Calculated properties

Q: What does HSE06@PBE give for WMo3Se3Te5 (P3m1, no. 156) (+3.38% shear deformation between [1-100] and [0001])?
A: The theoretical Eg^dir is 1.065 eV.

Task: estimate the HSE06 result for a two-dimensional structure of WMoO6.
Answer: theoretical Eg^dir 1.887 eV

Q: What does HSE06@PBE give for SnSi3C4 (P-43m, no. 215) (+1.6% strain along the [111] axis, no transverse cell relaxation)?
A: The theoretical Eg^dir is 2.479 eV.

Q: What does GW (G0W0@LDA) give for B1 LiCl (ε_biax = +2% in the (001) plane)?
A: The theoretical Eg^dir is 9.000 eV.
Measurements on unstrained LiCl (NaCl structure, Fm-3m) find a band gap of 9.5 eV (approximate value).

Q: What does PBEsol give for Li2ThN2 (P-3, no. 147) (6 GPa)?
A: The theoretical Eg^dir is 2.264 eV.

Q: What does GLLB-SC give for InAlN2 (P3m1, no. 156)?
A: The theoretical Eg^dir is 1.905 eV.
Experimentally, Al0.5In0.5N (alloy, wurtzite, P63mc) has an optical gap of 2.56 eV (film, sputtered on sapphire, degenerate n-type 10^20-10^21 cm-3, Burstein-Moss shifted).

Q: What does HSE06 give for GeBi3SbS7 (P3m1)?
A: The theoretical Eg^dir is 1.024 eV.

Q: What does r2SCAN+D3(BJ) give for epsilon-GaSe?
A: The theoretical Eg^dir is 1.291 eV.
Measurements on it find a smallest direct gap of 2.13 eV (10 K, quoted from Cingolani 1988).

Task: estimate the HSE06@PBE result for Ga7AlP3As5 (Cm, no. 8) (-1.5% strain applied along the [001] axis).
Answer: theoretical Eg^dir 1.471 eV

Q: What does PBE0@PBE give for a sheet of AuBr (-1% biaxial strain in its plane)?
A: The theoretical Eg^dir is 3.758 eV.

Task: estimate the HSE06@PBE result for β-PbF2 (ε_biax = -2.4% in the (001) plane).
Answer: theoretical Eg^dir 5.774 eV
As measured, unstrained PbF2 (cubic, Fm-3m) has a band gap of 5.0 eV.

Task: estimate the LAK result for Al3PAs2 (Imm2).
Answer: theoretical Eg^dir 2.300 eV